First-principles data

formula  symmetry  system  method  remark  computed Eg [eV]  experimental value
B₆P  R3̄m, rhombohedral  based on the r2SCAN crystal structure  CAM-B3LYP  -  5.99  band gap = 3.3 eV (boron carbide type, 300 K, indirect, E perpendicular to c, optical absorption)
T′-Nd2CuO4  I4/mmm  -  PBE  4f levels left out  0.00  -
rocksalt EuS  Fm3̄m, cubic  -  r²SCAN+rVV10  -  0.00  band gap = 1.64 eV
Mn₂BaP₂  I4/mmm, tetragonal  -  HSE06  -  1.11  -
KSi2P3  C2/c  on the r2SCAN structure  G0W0@PBE  -  1.86  -
Cr₂K₃P₃S₁₂  P2₁/c, monoclinic  -  r²SCAN+rVV10  -  2.15  -
AgSbO₃  Fd3̄m, cubic  based on the r2SCAN crystal structure  DD-RSH-CAM with spin-orbit coupling  -  3.42  optical gap = 2.3 eV (at room temperature, by spectroscopic ellipsometry, on a polished pressed pellet)
PbCuAsS3  Pmn21  on the r2SCAN structure  DD-RSH-CAM with spin-orbit coupling  -  1.48  band gap = 1.31 eV (orthorhombic)